Calculated properties

* SnCo7 (Fm-3m, #225): PET-OMat-S (machine-learned potential) compression modulus 159 GPa
* Ga4Y3N7 (R3m): PET-OMAD-S (machine-learned potential) compression modulus 134 GPa
* CdKRbTe (F-43m, #216): optB88-vdW compression modulus 19 GPa
* BiCeTe (P4/nmm, #129): PET-OMat-S (machine-learned potential) compression modulus 52 GPa
* HgAu2Sc3 (P4/mmm, #123): PET-OMat-S (machine-learned potential) compression modulus 90 GPa
* USbSe (P4/nmm, #129): MACE-MPA-0 (machine-learned potential) compression modulus 67 GPa
* PdPt2Ni8 (C2/m): SevenNet-0 (machine-learned potential) compression modulus 241 GPa
* SnCoMnZr (F-43m, #216): DFT-r2SCAN compression modulus 177 GPa
* Na3Ca3Sb2Bi (P-62m, #189): DFT-PBEsol compression modulus 33 GPa
* RbAgC2 (P42/mmc), on the lattice of CsAgC2: PET-OMAD-S (machine-learned potential) compression modulus 22 GPa
* TiSnBr6 (C2/m, #12): PET-OMat-S+D3(BJ) (machine-learned potential) compression modulus 18 GPa
* Sn2Ag5 (P-1, #2): PET-MAD-S 1.6 (machine-learned potential) compression modulus 71 GPa
* UNi2Sn (Fm-3m): N12 compression modulus 148 GPa
* Zn2SnCaO4 (P2/m, #10): MACE-MPA-0 (machine-learned potential) compression modulus 114 GPa
* Lu2Ba2O5 (P4/mmm, #123), at 20 GPa: PET-MAD-S 1.6 (machine-learned potential) compression modulus 177 GPa
* Ag2NiPbO4 (P2/m): CHGNet 0.3.0 (machine-learned potential) (remark: not the ground state) compression modulus 89 GPa
* InCuTe2 (Pmn21, #31): DFT-PBEsol compression modulus 49 GPa [lab value: InCuTe2 (I-42d): bulk modulus = 45 GPa (at room temperature)]
* MoErO4 (I41/amd, #141): MACE-MPA-0 (machine-learned potential) compression modulus 123 GPa
* AlYMg2 (Fm-3m): PET-OMAD-S (machine-learned potential) compression modulus 47 GPa
* Zn2Cd3Se2Te3 (Imm2, #44): Stillinger-Weber (force field) compression modulus 50 GPa
* Sn2CrO6 (P42/mnm, #136): PET-OMat-S (machine-learned potential) compression modulus 183 GPa
* C9H8BrNS (P-1, #2): rVV10 compression modulus 8 GPa
* Zr2HfGaN4 (P2/m, #10): SevenNet-l3i5 (machine-learned potential) compression modulus 241 GPa
* Pd3Ag5 (P2/m, #10): DFT-PBEsol compression modulus 147 GPa